First-principles data

DFT-PBEsol predicts that Ti₄CN₃ (Cmmm) has a volume of 9.4 A^3/atom. PET-MAD-S 1.6 (machine-learned potential) predicts that Nb₆IrAu (Pm3̄) (superlattice period 1 + 1) has a volume of 17.4 A^3/atom. PET-OMat-S (machine-learned potential) gives HfZrNbNiSi4 (Pm) (1 + 1 superlattice) a volume of 15.7 A^3/atom. DFT-PBEsol gives A-type yttrium(III) oxide a volume of 13.2 A^3/atom. In the lab, Y2O3 (Ia-3) shows a volume of 14.89 Å³/atom (diffraction).